Computed values

1. gamma-FeLiO2: r²SCAN+U largest phonon frequency in the Brillouin zone 646 cm-1, frequency of the uppermost LO branch as q → 0 645 cm-1, mean vibrational frequency 362 cm-1, first-moment Debye temperature 694 K, largest gap in the phonon spectrum 0 cm-1, zero-point energy (ZPE) 67.3 meV per atom [experimental value: FeLiO2 (alloy, Fm-3m): Debye temperature 592 K (calorimetric, T³ term of low-temperature heat capacity)]
2. PbBiO2Cl in Cmcm: r²SCAN largest phonon frequency in the Brillouin zone 561 cm-1, frequency of the uppermost LO branch as q → 0 561 cm-1, mean vibrational frequency 208 cm-1, first-moment Debye temperature 399 K, largest gap in the phonon spectrum 7 cm-1, zero-point energy (ZPE) 38.7 meV per atom
3. Mo3S4Se2Te2W in P3m1: r²SCAN+rVV10 (remark: may be too low, without LO-TO splitting) largest phonon frequency in the Brillouin zone 450 cm-1
4. AlF6Rh in R-3: r²SCAN largest phonon frequency in the Brillouin zone 733 cm-1, frequency of the uppermost LO branch as q → 0 733 cm-1, mean vibrational frequency 360 cm-1, first-moment Debye temperature 691 K, largest gap in the phonon spectrum 23 cm-1, zero-point energy (ZPE) 67.0 meV per atom
5. 6H-IrO3Sr in C2/c: r²SCAN (remark: has imaginary modes; may be too low, without LO-TO splitting) largest phonon frequency in the Brillouin zone 651 cm-1
6. CuAu-I AlAs2In: r²SCAN+rVV10 largest phonon frequency in the Brillouin zone 372 cm-1, frequency of the uppermost LO branch as q → 0 371 cm-1, mean vibrational frequency 192 cm-1, first-moment Debye temperature 369 K, largest gap in the phonon spectrum 62 cm-1, zero-point energy (ZPE) 35.8 meV per atom
7. CaCd2Sb2 in P-3m1: r²SCAN+rVV10 largest phonon frequency in the Brillouin zone 195 cm-1, frequency of the uppermost LO branch as q → 0 194 cm-1, mean vibrational frequency 106 cm-1, first-moment Debye temperature 204 K, largest gap in the phonon spectrum 14 cm-1, zero-point energy (ZPE) 19.8 meV per atom
8. LaPS in Pnma: r²SCAN largest phonon frequency in the Brillouin zone 443 cm-1, mean vibrational frequency 201 cm-1, first-moment Debye temperature 385 K, largest gap in the phonon spectrum 66 cm-1, zero-point energy (ZPE) 37.3 meV per atom, constant-volume specific heat capacity at 298 K 0.338 J g⁻¹ K⁻¹
9. O2PbPd in Imma: r²SCAN (remark: may be too low, without LO-TO splitting) largest phonon frequency in the Brillouin zone 579 cm-1
10. Rb3NpO4(OH)2·3H2O in C2/c: r²SCAN largest phonon frequency in the Brillouin zone 3653 cm-1, frequency of the uppermost LO branch as q → 0 3653 cm-1, mean vibrational frequency 808 cm-1, first-moment Debye temperature 1550 K, largest gap in the phonon spectrum 1099 cm-1, zero-point energy (ZPE) 150.2 meV per atom
11. BaO4 in P21/c: r²SCAN (remark: may be too low, without LO-TO splitting) largest phonon frequency in the Brillouin zone 1235 cm-1
12. cubic antiperovskite Ca3OSn: r²SCAN (remark: may be too low, without LO-TO splitting) largest phonon frequency in the Brillouin zone 402 cm-1
13. Na2LiIrO4 in P2/m: r²SCAN largest phonon frequency in the Brillouin zone 714 cm-1, frequency of the uppermost LO branch as q → 0 714 cm-1, mean vibrational frequency 345 cm-1, first-moment Debye temperature 662 K, largest gap in the phonon spectrum 0 cm-1, zero-point energy (ZPE) 64.1 meV per atom
14. CuMo2O8Sb in C2/c: r²SCAN largest phonon frequency in the Brillouin zone 881 cm-1, mean vibrational frequency 354 cm-1, first-moment Debye temperature 680 K, largest gap in the phonon spectrum 7 cm-1, zero-point energy (ZPE) 65.9 meV per atom, constant-volume specific heat capacity at 298 K 0.454 J g⁻¹ K⁻¹
15. S6ScY3 in R-3: r²SCAN largest phonon frequency in the Brillouin zone 379 cm-1, frequency of the uppermost LO branch as q → 0 379 cm-1, mean vibrational frequency 203 cm-1, first-moment Debye temperature 389 K, largest gap in the phonon spectrum 0 cm-1, zero-point energy (ZPE) 37.7 meV per atom
16. CaSmCuO3Cl in P4/nmm: r²SCAN largest phonon frequency in the Brillouin zone 625 cm-1, frequency of the uppermost LO branch as q → 0 625 cm-1, mean vibrational frequency 267 cm-1, first-moment Debye temperature 512 K, largest gap in the phonon spectrum 0 cm-1, zero-point energy (ZPE) 49.6 meV per atom
17. BrF6O2Sb in P2/c: r²SCAN+rVV10 largest phonon frequency in the Brillouin zone 1011 cm-1, frequency of the uppermost LO branch as q → 0 1011 cm-1, mean vibrational frequency 311 cm-1, first-moment Debye temperature 596 K, largest gap in the phonon spectrum 267 cm-1, zero-point energy (ZPE) 57.8 meV per atom
18. Br6CdK4 in R-3c: r²SCAN+rVV10 largest phonon frequency in the Brillouin zone 183 cm-1, frequency of the uppermost LO branch as q → 0 183 cm-1, mean vibrational frequency 94 cm-1, first-moment Debye temperature 181 K, largest gap in the phonon spectrum 0 cm-1, zero-point energy (ZPE) 17.5 meV per atom
19. perovskite CaS3Zr: r²SCAN largest phonon frequency in the Brillouin zone 405 cm-1, mean vibrational frequency 196 cm-1, first-moment Debye temperature 375 K, largest gap in the phonon spectrum 69 cm-1, zero-point energy (ZPE) 36.4 meV per atom, constant-volume specific heat capacity at 298 K 0.503 J g⁻¹ K⁻¹
20. CrGaO6W in P42nm: r²SCAN+U largest phonon frequency in the Brillouin zone 865 cm-1, mean vibrational frequency 403 cm-1, first-moment Debye temperature 773 K, largest gap in the phonon spectrum 52 cm-1, zero-point energy (ZPE) 74.9 meV per atom, constant-volume specific heat capacity at 298 K 0.405 J g⁻¹ K⁻¹
21. F4KSm in Pnma: r²SCAN largest phonon frequency in the Brillouin zone 437 cm-1, frequency of the uppermost LO branch as q → 0 436 cm-1, mean vibrational frequency 234 cm-1, first-moment Debye temperature 449 K, largest gap in the phonon spectrum 0 cm-1, zero-point energy (ZPE) 43.6 meV per atom
22. Tl2B2Se7 in C2/c: r²SCAN+rVV10 largest phonon frequency in the Brillouin zone 658 cm-1, frequency of the uppermost LO branch as q → 0 658 cm-1, mean vibrational frequency 208 cm-1, first-moment Debye temperature 398 K, largest gap in the phonon spectrum 280 cm-1, zero-point energy (ZPE) 38.6 meV per atom
23. Ba3Cu2O5 in Immm: r²SCAN largest phonon frequency in the Brillouin zone 529 cm-1, frequency of the uppermost LO branch as q → 0 529 cm-1, mean vibrational frequency 231 cm-1, first-moment Debye temperature 442 K, largest gap in the phonon spectrum 0 cm-1, zero-point energy (ZPE) 42.9 meV per atom
24. Zr3Zn3C in Fd-3m: r²SCAN largest phonon frequency in the Brillouin zone 563 cm-1, mean vibrational frequency 207 cm-1, first-moment Debye temperature 398 K, largest gap in the phonon spectrum 221 cm-1, zero-point energy (ZPE) 38.6 meV per atom, constant-volume specific heat capacity at 298 K 0.327 J g⁻¹ K⁻¹
25. Ni4Sb4Ti3 in I-42m: r²SCAN largest phonon frequency in the Brillouin zone 296 cm-1, frequency of the uppermost LO branch as q → 0 296 cm-1, mean vibrational frequency 196 cm-1, first-moment Debye temperature 376 K, largest gap in the phonon spectrum 11 cm-1, zero-point energy (ZPE) 36.4 meV per atom
26. La3YO6 in R-3: r²SCAN largest phonon frequency in the Brillouin zone 586 cm-1, frequency of the uppermost LO branch as q → 0 566 cm-1, mean vibrational frequency 269 cm-1, first-moment Debye temperature 515 K, largest gap in the phonon spectrum 39 cm-1, zero-point energy (ZPE) 49.9 meV per atom
27. FPSrZn in P4/nmm: r²SCAN largest phonon frequency in the Brillouin zone 387 cm-1, frequency of the uppermost LO branch as q → 0 387 cm-1, mean vibrational frequency 193 cm-1, first-moment Debye temperature 371 K, largest gap in the phonon spectrum 16 cm-1, zero-point energy (ZPE) 36.0 meV per atom
28. α-P4Ru: r²SCAN largest phonon frequency in the Brillouin zone 526 cm-1, mean vibrational frequency 327 cm-1, first-moment Debye temperature 627 K, largest gap in the phonon spectrum 15 cm-1, zero-point energy (ZPE) 60.7 meV per atom, constant-volume specific heat capacity at 298 K 0.446 J g⁻¹ K⁻¹
29. Mn2S6V in C2/m: r²SCAN+rVV10 largest phonon frequency in the Brillouin zone 398 cm-1, mean vibrational frequency 243 cm-1, first-moment Debye temperature 465 K, largest gap in the phonon spectrum 0 cm-1, zero-point energy (ZPE) 45.1 meV per atom, constant-volume specific heat capacity at 298 K 0.561 J g⁻¹ K⁻¹
30. Cu2HfSSeTe in C2/m: r²SCAN largest phonon frequency in the Brillouin zone 315 cm-1, frequency of the uppermost LO branch as q → 0 315 cm-1, mean vibrational frequency 154 cm-1, first-moment Debye temperature 295 K, largest gap in the phonon spectrum 32 cm-1, zero-point energy (ZPE) 28.6 meV per atom
31. CoGeMn in P3m1: r²SCAN largest phonon frequency in the Brillouin zone 302 cm-1, mean vibrational frequency 183 cm-1, first-moment Debye temperature 351 K, largest gap in the phonon spectrum 0 cm-1, zero-point energy (ZPE) 34.0 meV per atom, constant-volume specific heat capacity at 298 K 0.373 J g⁻¹ K⁻¹
32. ZnMn2SnO6 in R3: r²SCAN+U largest phonon frequency in the Brillouin zone 633 cm-1, mean vibrational frequency 349 cm-1, first-moment Debye temperature 670 K, largest gap in the phonon spectrum 21 cm-1, zero-point energy (ZPE) 64.9 meV per atom, constant-volume specific heat capacity at 298 K 0.496 J g⁻¹ K⁻¹